Calculated properties

At the PBE level, Sc2AlN3 (P-3m1) shows a lattice parameter a of 3.105 Å, a cell length c of 7.553 Å, a crystal density of 4.183 g/cm^3, a mean distance to the closest neighbouring atom of 2.174 Å, a shortest Al–X distance (X in the first shell) of 2.121 Å and a distance from Al to its farthest first-shell neighbor of 2.121 Å.
At the PBE level, NdCr$_{4}$P$_{2}$ (neodymium chromium phosphide) (P4$_{2}$/mnm) shows a lattice parameter a of 7.440 Å and a cell length c of 3.713 Å.
At the PBEsol level, ordered Cd$_{0.5}$Zn$_{0.5}$MoO$_{4}$ (P2) (-0.8% (100) biaxial strain) shows a lattice parameter a of 4.873 Å, a length of lattice vector b of 5.794 Å, a cell length c of 4.899 Å, a crystal density of 5.975 g/cm^3, a mean distance to the closest neighbouring atom of 1.866 Å and a shortest Zn–X distance (X in the first shell) of 2.007 Å.
According to r²SCAN, Ti$_{2}$PtPdSi$_{2}$ (titanium platinum palladium silicide) (Pmn2$_{1}$) has a lattice parameter a of 3.785 Å, a length of lattice vector b of 6.346 Å, a cell length c of 7.366 Å, a crystal density of 8.511 g/cm^3, a mean distance to the closest neighbouring atom of 2.479 Å and a shortest Si–X distance (X in the first shell) of 2.396 Å.
At the r²SCAN level, Sc$_{5}$Al$_{2}$P$_{7}$ (scandium aluminum phosphide) (C2/m) (+2% (010) biaxial strain) shows a lattice parameter a of 12.03 Å, a length of lattice vector b of 5.229 Å, a cell length c of 8.423 Å, a crystal density of 3.133 g/cm^3, a mean distance to the closest neighbouring atom of 2.581 Å and a shortest P–X distance (X in the first shell) of 2.524 Å.
According to PBEsol, the Mn-Pt-Co compound Mn$_{2}$PtCo (C2/m) (under 7.5 GPa pressure) has a lattice parameter a of 8.297 Å, a length of lattice vector b of 2.547 Å, a cell length c of 4.307 Å, a crystal density of 13.50 g/cm^3, a mean distance to the closest neighbouring atom of 2.391 Å and an avg. NN distance at the Pt site (12 neighbors) of 2.538 Å.
According to rVV10, WRe3O12 (Pmm2) (+0.8% uniaxial strain along [100]) has a lattice parameter a of 3.805 Å, a length of lattice vector b of 3.796 Å, a cell length c of 13.96 Å, a crystal density of 7.695 g/cm^3, a mean distance to the closest neighbouring atom of 1.823 Å and a shortest W–X distance (X in the first shell) of 1.713 Å.
At the PBE level, ordered Sc$_{0.875}$In$_{0.125}$N (P2/m) (under 3 GPa pressure) shows a lattice parameter a of 5.536 Å, a length of lattice vector b of 3.201 Å, a cell length c of 10.59 Å, a crystal density of 4.867 g/cm^3, a mean distance to the closest neighbouring atom of 2.239 Å and a shortest Sc–X distance (X in the first shell) of 2.205 Å.
At the PBEsol level, forsterite (magnesium orthosilicate) (Pnma) (under 4.5 GPa pressure) shows a lattice parameter a of 10.05 Å, a length of lattice vector b of 5.912 Å, a cell length c of 4.727 Å, a crystal density of 3.328 g/cm^3, a mean distance to the closest neighbouring atom of 1.752 Å and a shortest Mg–X distance (X in the first shell) of 2.017 Å. As measured, Mg2SiO4 (Pnma) has a = 10.193, b = 5.977, c = 4.752 Å (296 K, diffraction, on the paper's own axes). As measured, Mg2SiO4 (forsterite, Pnma) at ambient pressure has a density of 3.21 g/cm³ (given as specific gravity).
According to PBE+U, Li5CoOF5 (Cmmm) has a lattice parameter a of 5.816 Å, a length of lattice vector b of 24.97 Å and a cell length c of 2.904 Å.
At the PBE level, Zn$_{2}$InGaO$_{5}$ (zinc indium gallium oxide) (P6$_{3}$/mmc) shows a lattice parameter a of 3.351 Å, a cell length c of 22.71 Å, a crystal density of 5.944 g/cm^3, a mean distance to the closest neighbouring atom of 2.003 Å, a shortest Zn–X distance (X in the first shell) of 1.988 Å and a distance from Zn to its farthest first-shell neighbor of 2.027 Å. Experimentally, it has a = 3.292, c = 22.52 Å ((1,2)-type).
According to PBE+U, Sr$_{3}$FeV$_{2}$O$_{9}$ (strontium iron vanadium oxide) (P-3m1) has a lattice parameter a of 5.528 Å and a cell length c of 6.783 Å.
According to PBE, Cd$_{2}$SnMgO$_{4}$ (cadmium tin magnesium oxide) (Pmm2) (-1.6% (001) biaxial strain) has a lattice parameter a of 3.520 Å, a length of lattice vector b of 7.349 Å, a cell length c of 5.037 Å, a crystal density of 5.503 g/cm^3, a mean distance to the closest neighbouring atom of 2.082 Å and a shortest Sn–X distance (X in the first shell) of 2.178 Å.
According to PBE, Mn$_{2}$AlAs (manganese aluminum arsenide) (P2$_{1}$) has a lattice parameter a of 4.712 Å, a length of lattice vector b of 4.729 Å, a cell length c of 4.811 Å, a crystal density of 6.571 g/cm^3, a mean distance to the closest neighbouring atom of 2.398 Å and a β (conventional cell) of 93.13 deg.
At the PBE level, BaTi3O6 (P4/mmm) (at 3 GPa) shows a lattice parameter a of 3.945 Å, a cell length c of 7.677 Å, a crystal density of 5.239 g/cm^3, a mean distance to the closest neighbouring atom of 2.077 Å, a shortest Ba–X distance (X in the first shell) of 2.790 Å and a distance from Ba to its farthest first-shell neighbor of 2.908 Å.
According to PBEsol, spinel MgRh2O4 (Fd-3m) (+1% biaxial strain in the (111) plane) has a lattice parameter a of 8.551 Å, a crystal density of 6.252 g/cm^3, a mean distance to the closest neighbouring atom of 2.023 Å, a shortest Mg–X distance (X in the first shell) of 2.005 Å, a distance from Mg to its farthest first-shell neighbor of 2.020 Å and an out-of-plane strain ε$_{⊥}$ for the (111) orientation of -1.076 %. Measurements on unstrained MgRh2O4 (spinel, Fd-3m) find a = 8.527 Å.